Fe<sub>2</sub>CoNi (P4/mmm) by EAM (force field) (remark: without LO-TO splitting) => top zone-centre optical mode 278 cm⁻¹
L12 NbCo<sub>3</sub> (Pm-3m), -3% biaxial strain parallel to (001) by AM05 (remark: without LO-TO splitting) => top zone-centre optical mode 300 cm⁻¹
MoSeTe (P-6m2), shear strain of +3% between the [11-20] and [0001] directions by r²SCAN+rVV10 (remark: without LO-TO splitting) => top zone-centre optical mode 341 cm⁻¹
Sc<sub>2</sub>GaN<sub>3</sub> (Immm), uniaxial [100] strain of +3.6% by LDA (remark: without LO-TO splitting) => top zone-centre optical mode 575 cm⁻¹
Li<sub>2</sub>TaNbS<sub>6</sub> (P4/m) by SevenNet-l3i5 (machine-learned potential) (remark: without LO-TO splitting) => top zone-centre optical mode 375 cm⁻¹
Mo<sub>3</sub>Fe<sub>3</sub>Sn<sub>2</sub> (R-3m) by MACE-MPA-0 (machine-learned potential) (remark: without LO-TO splitting) => top zone-centre optical mode 240 cm⁻¹
NaSnHBr2 (P4/mmm) by PET-MAD-S 1.6 (machine-learned potential) (remark: without LO-TO splitting) => top zone-centre optical mode 235 cm⁻¹
matlockite (PbFCl) (P4/nmm), 2 GPa by PBEsol (remark: without LO-TO splitting) => top zone-centre optical mode 298 cm⁻¹
B3 titanium carbide by GFN1-xTB (tight binding) (remark: without LO-TO splitting) => top zone-centre optical mode 603 cm⁻¹
MgFeF<sub>4</sub> (Cmmm) by PBE (remark: without LO-TO splitting) => top zone-centre optical mode 479 cm⁻¹
cadmium thiogallate (Fd-3m), at the lattice parameters of CdIn<sub>2</sub>S<sub>4</sub> by PBEsol (remark: without LO-TO splitting) => top zone-centre optical mode 320 cm⁻¹; vs experimental value: unstrained CdGa2S4 (I-4): highest zone-centre phonon = 363 cm⁻¹ (single crystal, room-temperature Raman)
hafnium germanate (P-4m2) by SevenNet-l3i5 (machine-learned potential) (remark: without LO-TO splitting) => top zone-centre optical mode 727 cm⁻¹